DFT results

Calculations on YIn3GaN5 (R3m) with PET-OMAD-S (machine-learned potential) (remark: without LO-TO splitting) yield a highest zone-center phonon of 638 cm-1.
With PET-OMat-S (machine-learned potential), we obtain for C₆Y (R-3m, #166) a formation energy of -0.12 eV/atom.
Calculations on Cu₃Rh₂ (I4/mmm, #139) with HISS yield a density of states within about 0.2 eV of the Fermi level of 0.353 states/eV per atom, a spin polarisation near the Fermi level of -32.14 % and a largest spin moment on one atom of 1.429 μB.
With PBEsol, we obtain for BrClSr (R-3m, #166) a static dielectric constant of 8.2.
Calculations on Br₂HfI₄Na₂ (C2/m, #12) with AM05 (remark: doubtful) yield a hole mass (harmonic mean over directions) of 1.935 m_e.
Calculations on ruthenium diboride (Pmmn, #59) (+1% (010) biaxial strain) with CHGNet 0.3.0 (machine-learned potential) yield a volume of 9.2 Å³/atom. When unstrained RuB2 (Pmmn) is measured, the volume is 8.97 Å³/atom (diffraction).
Calculations on lanthanum silver oxysulfide (Cmme, #67) with r2SCAN yield a formation energy of -2.24 eV/atom.
Calculations on B3N2P (I-4m2) (+0.75% biaxial strain in the (110) plane) with GAM yield an energy relative to the unstrained cell of 1.488 meV/atom and a mean in-plane stress, positive in tension of 4.632 GPa.
With HSE06, we obtain for MgCdSTe (P3m1) (+1% uniaxial strain along [0001]) a mean transverse strain of -0.303 %.
Calculations on 15R-zinc sulphide (R3m, #160) (under uniaxial strain of -3% in the [1-100] direction) with r2SCAN yield a lowest optical phonon at the zone centre (negative if imaginary) of 47.98 cm⁻¹, a mean electronic relative permittivity of 5.410 and a long-wavelength refractive index (mean over directions) of 2.326. Measurements on unstrained ZnS (sphalerite, F-43m) find an electronic permittivity of 5.2. Measurements on unstrained ZnS (zincblende, F-43m) find a refractive index of 2.36 (single crystal, n0).
With PBEsol, we obtain for W2RhCo (I4/mmm) a bulk modulus of 312 GPa.
Calculations on HfPdZn₄ (P6/mmm, #191) with LDA yield a density of states within about 0.2 eV of the Fermi level of 0.294 states/eV per atom.
Calculations on wurtzite-stannite Ag₂S₄SiZn (+2% (001) biaxial strain) with PET-OMat-S (machine-learned potential) yield a volume of 21.9 Å³/atom.
With PBEsol, we obtain for Cu₂GaO₄Sc (P-3m1, #164) a bulk modulus of 155 GPa.
Calculations on RbLi5Bi2 (P3m1) with PET-OMat-S+D3(BJ) (machine-learned potential) yield a bulk modulus of 18 GPa.
Calculations on FeRh₂Zr₃ (P4/mmm, #123) with PBEsol yield an elastic constant C13 of 164.4 GPa, an elastic constant C33 of 218.9 GPa, an elastic constant C44 of 42.84 GPa, a largest spin moment on one atom of 1.026 μB, a Poisson's ratio (Hill average) of 0.404 and a longitudinal speed of sound in a polycrystal of 4.919 km/s.
With LDA, we obtain for delafossite CoO₂Pd (R-3m, #166) a volume of 9.8 Å³/atom.
Calculations on RbKNb2O6 (R3m) with PBEsol (remark: without LO-TO splitting) yield a highest zone-center phonon of 869 cm-1.
With MACE-MPA-0 (machine-learned potential), we obtain for CuNbO₆V (P1, #1) (remark: doubtful: the cell and its end members may not have kept one structure) an energy of mixing from CuV2O6 and CuNb2O6 in the P-1 structure of 27.99 meV/atom.
With r²SCAN+D3(BJ)-ATM+SOC, we obtain for BaFInSi (P4/nmm, #129) a formation energy of -1.74 eV/atom.
Calculations on CuNa₂S₄Sb (I-42m, #121) with r²SCAN+SOC yield a formation energy of -0.67 eV/atom.
Calculations on BiCoS (Pmn2₁, #31) with HSE06 (remark: doubtful) yield a computed band gap of 0.28 eV.
Calculations on Mg2ZrTi3O10 (Cm) with HSE06 yield a mean distance from Ti to its 6 nearest neighbours of 1.979 Å and a mean distance from Zr to its 6 nearest neighbours of 2.076 Å.
Calculations on Be4Te3Se (Amm2) (+3% biaxial strain in the (010) plane) with HISS yield a computed band gap of 2.57 eV.
With r2SCAN, we obtain for IrKS₂ (P-3m1, #164) (remark: without LO-TO splitting) a highest zone-center phonon of 347 cm-1.
Calculations on Hf₂PtS₆ (P-3m1, #164) with MACE-MPA-0+D3(BJ) (machine-learned potential) yield a bulk modulus of 43 GPa.
Calculations on SSnTe (P6₃mc, #186) (under uniaxial strain of -1% in the [1-100] direction) with HSE03+SOC yield a density of states within about 0.2 eV of the Fermi level of 0.177 states/eV per atom.
With HSE06, we obtain for C₂CsKPt (P3m1, #156) a lattice constant a of 5.487 Å, a lattice constant c of 5.220 Å, a density of 4.772 g/cm³, a mean distance to the nearest neighbour of 2.186 Å and a mean distance from K to its 9 nearest neighbours of 3.458 Å.
With PET-MAD-S 1.6 (machine-learned potential), we obtain for ordered Ta₀.₅Nb₀.₅Bi (Pmm2, #25) (-2% (010) biaxial strain) (remark: without LO-TO splitting) a highest zone-center phonon of 236 cm-1.
With PBEsol+SOC, we obtain for Ti3Al (Pmmn) a computed band gap of 0.00 eV. Measurements on Ti3Al (P63/mmc) find a band gap of 0 eV (metallic, no gap).
With HSE06, we obtain for Cd₄Hg₂S₃Se₃ (P3m1, #156) (lattice fixed to that of Hg₂Zn₄S₃Se₃) a mean distance to the nearest neighbour of 2.461 Å and a mean distance from the Cd site to its 4 nearest neighbours of 2.484 Å.
Calculations on O₆SnSr₂Ti (I4/m, #87) with PBEsol yield a mean electronic relative permittivity of 4.991 and a long-wavelength refractive index (mean over directions) of 2.234.